[r2SCAN] molybdenum aluminum oxide MoAlO₄ (Cmmm, #65): volume = 9.9 Å³ per atom
[PBEsol] HfZrPt₂ intermetallic (P4mm, #99): volume = 18.5 Å³ per atom
[PBEsol] RuCo2Ni3Al6 (Pmm2): volume = 11.9 Å³ per atom
[PBEsol] TaRh₅Ga₄ intermetallic (P4/mmm, #123): volume = 13.8 Å³ per atom
[PET-OMat-S (machine-learned potential)] copper(I) tetrathiophosphate (Cu₃PS₄) (P-43m, #215): volume = 17.5 Å³ per atom [measured: Cu3PS4 (Pmn21): volume = 17.52 Å³/atom (diffraction)]
[PBEsol] As1 Ba3 Ir3 Ni1 Ru2 Sb5 (P1, #1): volume = 23.4 Å³ per atom
[PBEsol+D3(BJ)] As4 Ca4 Cs1 K1 Rb2 (I4mm, #107): volume = 32.1 Å³ per atom
[PBEsol] MnCoPdAu₆ intermetallic (Cm, #8): volume = 15.7 Å³ per atom
[SevenNet-0 (machine-learned potential)] barium iridium oxide Ba₃IrO₇ (P4/mbm, #127): volume = 16.3 Å³ per atom
[r2SCAN] CoNiSn₄ intermetallic (R-3m, #166): volume = 19.6 Å³ per atom
[r2SCAN] C1 Ge3 Sn2 (P3m1, #156): volume = 22.5 Å³ per atom
[r2SCAN] Fe₅Pt₃PdNi intermetallic (P4mm, #99): volume = 13.4 Å³ per atom